Calculated properties

B3LYP run on lithium iodide (LiI) [Fm-3m] (remark: without LO-TO splitting) finished: top optical phonon = 28 cm⁻¹ [observed: LiI (Fm-3m): highest zone-centre phonon = 144 cm⁻¹ (film, far-infrared transmission)]
r²SCAN run on As4BeGe2Zn [I-4] finished: rms displacement along one axis at 0 K (Be) = 0.069 Å, rms displacement along one axis at 0 K (Zn) = 0.045 Å, rms displacement along one axis at 0 K (Ge) = 0.040 Å, rms displacement along one axis at 0 K (As) = 0.040 Å
r2SCAN + spin-orbit coupling run on K4ZnAs2 [R-3m] (remark: The undoped crystal's own electrons and holes change the coefficient by 10 μV/K or more up to 10¹⁸ per cm³ at 900 K, and the second set's often at heavier doping and lower temperature too. Those values hang on the gap, and on giving electrons and holes the same relaxation time. r2SCAN usually makes a gap too narrow. HSE06 gives these bands a gap of 1.41 eV) finished: undoped Seebeck coefficient with scattering by density of states (600 K) = -908 μV/K
HSE06 run on a-Si42.86N57.14, ruthenium substituting for silicon, averaged over sites (remark: this method failed its lab check in oxides; a learned potential made the glass) finished: effective correlation energy U (charge 0) = 1.19 eV, effective correlation energy U (charge -1) = 0.93 eV
r²SCAN run on BiO19Ta7 [P-6c2], evaluated at temperature T = 300 K finished: heat capacity weighted anharmonic linewidth percent of frequency = 5.6
r2SCAN+U run on BiMnO6W [Cc] finished: rms displacement at 298 K (Bi, a) = 0.094 Å, rms displacement at 298 K (Bi, b) = 0.088 Å, rms displacement at 298 K (Bi, c) = 0.082 Å, rms displacement at 298 K (Mn, a) = 0.066 Å, rms displacement at 298 K (Mn, b) = 0.070 Å, rms displacement at 298 K (Mn, c) = 0.089 Å
r²SCAN run on GeSbSr4 [C2/c], 121Sb Mössbauer effect finished: isomer shift against InSb (Sb) = 1.07 mm/s, quadrupole coupling (Sb) = -2.91 mm/s, field gradient Vzz (Sb) = 6.65 ×10²¹ V/m², field gradient's asymmetry (Sb) = 0.88
r2SCAN + spin-orbit coupling run on FeIrNiTa [Pmmm] finished: orbital moments (spins along c, Ni) = -0.014 μB
r²SCAN run on Fe58B22Ga20 metallic glass (remark: a learned potential made the glass) finished: Young's modulus = 110.074 GPa
r²SCAN run on CaIrSn [Pnma], 193Ir Mössbauer effect finished: quadrupole splitting (Ir) = 2.55 mm/s, field gradient Vzz (Ir) = 16.4 ×10²¹ V/m², field gradient's asymmetry (Ir) = 0.21
HSE06 + spin-orbit coupling run on HfIn2S3 [P21/m] finished: undoped Seebeck coefficient with scattering by density of states (900 K) = 7 μV/K
r²SCAN run on GaSSc3 [Pnma] finished: field gradient Vzz (Ga) = 6.80 ×10²¹ V/m², field gradient's asymmetry (Ga) = 0.56, quadrupole coupling size (Ga) = 28.1 MHz, highest NQR line (Ga) = 14.8 MHz, field gradient Vzz (S) = -0.48 ×10²¹ V/m², field gradient's asymmetry (S) = 0.33
r2SCAN with HSE06's shift run on a-Ga16Se84 finished: theoretical Tauc gap = 1.437 eV
r²SCAN run on Ag3IrY4 [R-3m], 193Ir Mössbauer effect finished: quadrupole splitting (Ir) = 1.47 mm/s, field gradient Vzz (Ir) = 9.55 ×10²¹ V/m², field gradient's asymmetry (Ir) = 0.00
HSE06 + spin-orbit coupling run on In0.125Al0.375Ga0.5N/Ga0.75Al0.25N, (0001) orientation, at the in-plane lattice constant of GaN (remark: this method failed a lab check: barrier for holes) finished: hole barrier from the first layer into the second = 0.014 eV
r2SCAN with HSE06 band edges run on Li3O6SbZn2 [C2/m], tungsten substituting for antimony finished: classical barrier to nonradiative capture (hole capture at charge 0) = 1.39 eV
r2SCAN with HSE06 band edges run on HInO4Se [P-1], magnesium substituting for indium, Wyckoff position 2i (0.31, 0.69, 0.49), at the chemical potential limit that most favours the defect (remark: further charges may be stable) finished: formation energy with Fermi level in mid gap = 0.40 eV
GW (G₀W₀@r2SCAN) run on CdCu2S2Se2Si [C2] finished: theoretical band gap = 1.9 eV
r2SCAN with HSE06 band edges run on HgMg3O4 [Cmmm], lanthanum substituting for mercury (remark: further charges may be stable) finished: transition level above valence band (+1/0) = 2.14 eV
r2SCAN with HSE06 band edges run on ZnRh2O4 [Fd-3m], In on Zn's site, in the growth that favours it most (remark: further charges may be stable) finished: formation energy with Fermi level at valence band top (charge +1) = -0.53 eV
HSE06 run on wurtzite boron phosphide, oxygen substituting for phosphorus finished: transition level above valence band (0/-1) = 1.58 eV, transition level below conduction band (0/-1) = 0.13 eV
r2SCAN with HSE06 band edges run on Sr/InAlAs2(110) Schottky contact (remark: this method failed a lab check: a barrier's change between two contacts on one III–V crystal; this method failed a lab check: a barrier's change between two nitrides or other such compounds on Si or Ge) finished: electron barrier = 0.18 eV, hole barrier = 1.18 eV
r²SCAN run on Ga4IrRh2Y [R-3m] finished: quadrupole coupling size (Ir) = 52.4 MHz, highest NQR line (Ir) = 26.2 MHz
r²SCAN run on amorphous La2Si2O7, interstitial Cu, mean over sites, Fermi level at the valence band's top, against fcc Cu (remark: the same calculation in HSE06 failed its lab check; a learned potential made the glass) finished: formation energy (charge +3) = -2.47 eV, formation energy (charge +2) = -2.35 eV, formation energy (charge +1) = -1.20 eV, formation energy (charge 0) = 2.87 eV, formation energy (charge -1) = 6.06 eV